Simulation summary

With PBEsol, we obtain for SrAg<sub>4</sub>Hg (space group P-6m2) a N(E) within ~0.4 eV of E<sub>F</sub> of 0.372 states/eV per atom and a highest Γ-point phonon frequency of the simulation cell of 201.2 cm^-1. With r2SCAN+rVV10, we obtain for SnSe (space group P63mc) (remark: without LO-TO splitting) a top zone-centre optical mode of 209 cm^-1. With PBEsol, we obtain for CaLaIr (space group I4mm) (with the lattice vectors of CaLaNi) a ρ<sub>ph</sub>(300 K) in the ab plane of 23.42 μΩ cm, a c-axis electron-phonon resistivity at 300 K of 121.2 μΩ cm, an e-ph coupling constant of 0.253 and a mean free path of electrons at 300 K of 11.56 nm. With MEAM (force field), we obtain for γ′-TiCo<sub>3</sub> ((001) biaxial strain, ε = +0.75%) a lowest Γ-point phonon frequency excluding acoustic modes (imaginary reported as negative) of 170.3 cm^-1. With r²SCAN, we obtain for NbSiP (space group P4/nmm) (+1.5% shear deformation between [001] and [110]) a mean nearest-neighbour (NN) spacing of 2.550 Å, a distance from phosphorus to the closest atom in its first coordination shell of 2.615 Å and a largest P–ligand distance in the first coordination shell of 3.042 Å. Calculations on SrAgIBr<sub>5</sub> (space group P1) with PBEsol yield a N(E) within ~0.4 eV of E<sub>F</sub> of 0.319 states/eV per atom, a G<sub>VRH</sub> of 4.29 GPa, a VRH Young's modulus of 11.33 GPa, a highest Γ-point phonon frequency of the simulation cell of 208.3 cm^-1, a mixing enthalpy with respect to P-1 SrAgBr<sub>6</sub> and P-1 SrAgI<sub>6</sub> of 20.42 meV atom⁻¹ and a ν<sub>VRH</sub> of 0.319. Calculations on Ta<sub>4</sub>Al<sub>2</sub>CN (space group P-3m1) with PET-OMat-S (machine-learned potential) yield a compression modulus of 183 GPa. With r²SCAN, we obtain for SrCaAgSb (space group F-43m) a calculated lowest direct band-gap energy E<sub>dir</sub> of 0.286 eV. With PBEsol, we obtain for ordered Hg<sub>0.25</sub>Zn<sub>0.75</sub>S (space group Cm) a formation enthalpy of -0.65 eV atom⁻¹. With r²SCAN, we obtain for LaCoRh (space group Imma) (remark: not the ground state) a lowest Γ-point phonon frequency excluding acoustic modes (imaginary reported as negative) of 92.66 cm^-1. Calculations on LiBaAlSb2 (space group I-4m2) with MACE-MPA-0 (machine-learned potential) yield a mean atomic volume of 28.5 Å³/atom. With LDA, we obtain for InGa<sub>3</sub>P<sub>2</sub>As<sub>2</sub> (space group Amm2) a formation enthalpy of -0.30 eV atom⁻¹. With MGGAC, we obtain for Ga<sub>2</sub>Te<sub>5</sub> (space group I4/m) (+2.4% shear deformation between [001] and [110]) a calculated lowest direct band-gap energy E<sub>dir</sub> of 1.823 eV. Experimentally, Ga2Te5 (I4/m) has a smallest direct gap of 1.36 eV (film, optical absorption corrected for scattering). Calculations on Ba<sub>2</sub>Al<sub>3</sub>Ge (space group P-6m2) with TASK yield a N(E) within ~0.2 eV of E<sub>F</sub> of 0.449 states/eV per atom. Calculations on InBiTe<sub>2</sub> (space group R3m) with HSE06 yield a calculated energy band gap of 0.59 eV. With HSE06, we obtain for ordered In<sub>0.8</sub>Al<sub>0.2</sub>As (space group I-4) a calculated lowest direct band-gap energy E<sub>dir</sub> of 0.843 eV. With PET-OMat-S (machine-learned potential), we obtain for ordered V<sub>2</sub>In<sub>0.5</sub>Ga<sub>0.5</sub> (space group C2/m) a mean atomic volume of 15.2 Å³/atom. With PBEsol+U+SOC, we obtain for DyIrSi<sub>3</sub> (space group I4mm) a N(E) within ~0.2 eV of E<sub>F</sub> of 0.402 states/eV per atom, a highest spin moment of any atom of 4.827 μB and a maximum absolute local orbital moment of 1.290 μB. In the lab, it shows an ordered moment of 8.7 μB (for Dy, average moment, incommensurate modulated structure, 161Dy Mossbauer). Calculations on Li<sub>2</sub>Ga<sub>2</sub>S<sub>3</sub>Se (space group C2) with SevenNet-0 (machine-learned potential) (remark: without LO-TO splitting) yield a top zone-centre optical mode of 319 cm^-1. With PBEsol, we obtain for NiCu<sub>2</sub> (space group P-3m1) (+1.5% uniaxial deformation along [11-20]) a mean atomic volume of 11.0 Å³/atom. Calculations on MgPb<sub>2</sub>SnS<sub>4</sub> (space group P2/m) (-1.2% uniaxial deformation along [100]) with r²SCAN yield a lowest Γ-point phonon frequency excluding acoustic modes (imaginary reported as negative) of 31.31 cm^-1. Calculations on CdHg<sub>2</sub>SeTe<sub>2</sub> (space group P3m1) with PET-OMat-S (machine-learned potential) yield a lowest Γ-point phonon frequency excluding acoustic modes (imaginary reported as negative) of 20.38 cm^-1, a directionally averaged lattice thermal conductivity κ<sub>L</sub> at 300 K of 0.989 W m⁻¹ K⁻¹, an in-plane (⊥ c) lattice thermal conductivity at 300 K of 1.025 W m⁻¹ K⁻¹, a phonon thermal conductivity along the c-axis at 300 K of 0.916 W m⁻¹ K⁻¹ and an average κ<sub>L</sub> at 300 K (isotopically pure) of 0.993 W m⁻¹ K⁻¹. Calculations on Zr<sub>2</sub>Co<sub>2</sub>FeNi (space group C2/m) (with the lattice vectors of Zr<sub>2</sub>Co<sub>2</sub>NiPd) with PBEsol (remark: without LO-TO splitting) yield a top zone-centre optical mode of 294 cm^-1. With HSE06, we obtain for FrKI<sub>2</sub> (space group R-3m) ((0001) biaxial strain, ε = +3%) a calculated energy band gap of 4.48 eV. With r²SCAN, we obtain for InGa3P4 (space group Pm) (remark: without LO-TO splitting) a top zone-centre optical mode of 385 cm^-1. Calculations on B1 ZrC ((110) biaxial strain, ε = +3%) with MS2 yield a mean atomic volume of 13.5 Å³/atom. In experiments on unstrained ZrC (Fm-3m), the volume is 12.98 Å³/atom (298 K, diffraction). With PBEsol, we obtain for Ba2MgIn3 (space group Cm) a compression modulus of 33 GPa. With r²SCAN, we obtain for Ag<sub>2</sub>HgSnS<sub>4</sub> (space group I-42m) a mean atomic volume of 24.7 Å³/atom. With PBE0, we obtain for SnBi<sub>4</sub>S<sub>7</sub> (space group P-3m1) (-2.4% uniaxial deformation along [11-20]) a calculated energy band gap of 1.58 eV. Calculations on Au2SiSb (space group R3m) with HISS+SOC yield a mean atomic volume of 20.4 Å³/atom. Calculations on wurtzite-kesterite Cu<sub>2</sub>ZnSiS<sub>4</sub> (+2% axial strain along [100] at fixed cross-section) with HSE06 yield a calculated energy band gap of 2.91 eV. In the lab, unstrained Cu2ZnSiS4 (orthorhombic, wurtzite-derived, Pmn21) shows a band gap of 3.04 eV. Calculations on Hf<sub>2</sub>Cr<sub>3</sub>Pt (space group R-3m) with mBEEF yield a N(E) within ~0.2 eV of E<sub>F</sub> of 1.095 states/eV per atom.